Computed values

We ran BEEF-vdW on zircon-type bismuth vanadate and found that its computed energy gap is 2.77 eV.
When thorium(IV) nitride (space group No. 166) is calculated with r2SCAN, the binding energy per atom relative to free atoms is 7.12 eV/atom.
We ran SCAN on molybdenum tribromide (space group No. 59) and found that its computed energy gap is 2.04 eV.
We ran BEEF-vdW on cubic mercuric fluoride and found that its lattice parameter a is 5.699 Å. Experimentally, it has a = 5.55 Å (fluorite type (C1)).
We ran BEEF-vdW, with its ensemble's spread on Cr2N (space group P-31m) and found that its ΔHf is -0.31 eV/atom. When it is measured, the formation enthalpy is -125.5 kJ/mol, or -0.4336 eV/atom (hexagonal, 298 K).
We ran vdW-DF3-opt2 on chalcopyrite-type zinc germanium phosphide and found that its compression modulus is 78 GPa. In the lab, it shows a bulk modulus of 79 GPa (energy-dispersive x-ray diffraction in a diamond anvil cell).
We ran revPBE+D3 on Ga2SnGeS6 (space group Fdd2) (remark: D3 may have made this false; it relaxed far from the starting structure) and found that its ΔHf is -0.55 eV/atom.
When columbite calcium metaniobate is calculated with revPBE+D3, the mean atomic volume is 12.6 Å³ per atom. In experiments on it, the volume is 12.41 Å³/atom (diffraction).
When LaAu (space group No. 62) is calculated with RPBE, the ΔHf is -0.84 eV/atom.
When CsCl-type cesium bromide (space group No. 221) is calculated with PBE0, the effective isotropic shear modulus μ is 7.59 GPa, the aggregate Young's modulus is 19.1 GPa, the aggregate Poisson's ratio is 0.260, the single-crystal elastic constant C11 is 28.5 GPa, the single-crystal elastic constant C12 is 5.7 GPa and the single-crystal elastic constant C13 is 5.7 GPa. In experiments on it, the shear modulus is 8.9 GPa (298 K, Hill average of single-crystal elastic constants, ultrasonic), the Young's modulus is 22.7 GPa (polycrystal, 260 K, Hill average computed from single-crystal elastic constants), the Poisson's ratio is 0.266 (CsCl structure, 293 K, Hill average of single-crystal constants, ultrasonic pulse), the C11 is 30.91 GPa (single crystal, 300 K) and the C12 is 8.4 GPa (single crystal, 293 K, ultrasonic).
We ran MS2 on Ba3Dy2P4S16 (space group No. 60) and found that its lattice parameter a is 19.252 Å, its b-axis length is 10.350 Å and its c-axis lattice parameter is 12.695 Å. In experiments on it, a = 19.112, b = 10.265, c = 12.602 Å (293 K, diffraction, on the paper's own axes).
We ran r2SCANh on antifluorite lithium telluride and found that its mean atomic volume is 23.0 Å³ per atom. Experiment gives it a volume of 22.93 Å³/atom (diffraction).
When srebrodolskite (dicalcium ferrite) is calculated with HSE06, the effective isotropic shear modulus μ is 62.1 GPa, the aggregate Young's modulus is 162 GPa, the aggregate Poisson's ratio is 0.303, the single-crystal elastic constant C11 is 216 GPa, the single-crystal elastic constant C12 is 93.5 GPa and the single-crystal elastic constant C13 is 92.6 GPa.
When C15 ZrCo2 is calculated with PBE, the spin moment at the Zr site is 0.07 Bohr magnetons and the spin moment at the Co site is 0.30 Bohr magnetons.
We ran BEEF-vdW on Heusler Ru2MnSi and found that its ΔHf is -0.49 eV/atom.
We ran PBEsol on rubidium iron molybdate (space group No. 164) and found that its lattice parameter a is 5.692 Å and its c-axis lattice parameter is 7.459 Å. In the lab, RbFeMo2O8 (P-3m1) shows a = 5.69, c = 7.48 Å.
When 211 MAX phase Nb2AlC is calculated with rev-vdW-DF2, the mean atomic volume is 14.5 Å³ per atom.
When Tl2SnS3 (space group No. 12) is calculated with PBEsol, the lattice parameter a is 22.855 Å, the b-axis length is 3.834 Å, the c-axis lattice parameter is 7.307 Å and the lattice angle β is 90.34 deg.
When L12 PtCu3 is calculated with PET-MAD (a learned potential that was trained on r2SCAN), at its own relaxed structure and not DFT's, the mean atomic volume is 12.5 Å³ per atom.
We ran r2SCAN+D4 on C15 LaRh2 (space group Fd-3m) and found that its lattice parameter a is 7.624 Å. When LaRh2 (Fd-3m) is measured, a = 7.646 Å (C15, X-ray diffraction).
When Hf2Au (space group No. 139) is calculated with HSE06, the ΔHf is -0.45 eV/atom.
When rock-salt YS (space group Fm-3m) is calculated with HSE06+D3, the Debye temp. is 396 K. Measurements on it find a Debye temperature of 358 K (single crystal, calorimetric, low-temperature specific heat).
When barium azide (space group No. 11) is calculated with HSEsol, the electronic part of the relative permittivity (εel) is 2.95.
We ran r2SCAN on wurtzite ZnO (space group P63mc) and found that its sound velocity, longitudinal is 6.00 km/s, its transverse sound speed cT is 2.71 km/s and its Debye temp. is 399 K. Experiment gives ZnO (P63mc) a longitudinal speed of sound of 6.33 km/s, a transverse speed of sound of 2.84 km/s (293 K) and a Debye temperature of 419 K (298 K, from elastic constants, sound velocities).
When Ba2B6O9(OH)4 (space group No. 4) is calculated with PBE, the mean atomic volume is 10.3 Å³ per atom. When Ba2B6O9(OH)4 (P21) is measured, the volume is 9.86 Å³/atom (296 K, diffraction).
We ran r2SCAN+D4 on perovskite calcium stannate and found that its lattice parameter a is 5.673 Å, its b-axis length is 7.876 Å and its c-axis lattice parameter is 5.500 Å. Experimentally, CaSnO3 (Pnma) has a = 3.93 Å (perovskite, cubic perovskite cell, on the paper's own axes).
We ran PBE+D3 on Be4Si2O7(OH)2 (space group No. 36) and found that its ΔHf is -2.48 eV/atom.
We ran PBE+U on FeTe2O5Br (space group No. 14) (remark: in its own antiferromagnetic order) and found that its net magnetic moment μ is 0.00 Bohr magnetons per atom.
When Cs2MgSn3Se8 (space group No. 19) (on the r2SCAN+rVV10 structure) is calculated with r2SCANh, the computed minimum direct energy gap is 2.21 eV. In experiments on it, the band gap is 1.92 eV (orthorhombic).
We ran PBE0 on L12 LaPd3 (space group Pm-3m) and found that its ΔHf is -1.01 eV/atom.
We ran PBEsol on AlB2-type manganese diboride and found that its mean atomic volume is 7.4 Å³ per atom. Experimentally, it has a volume of 7.93 Å³/atom (diffraction).
We ran r2SCAN+rVV10 on Ba2ZnWO6 (space group Fm-3m) and found that its mean atomic volume is 13.3 Å³ per atom. As measured, it has a volume of 13.37 Å³/atom (diffraction).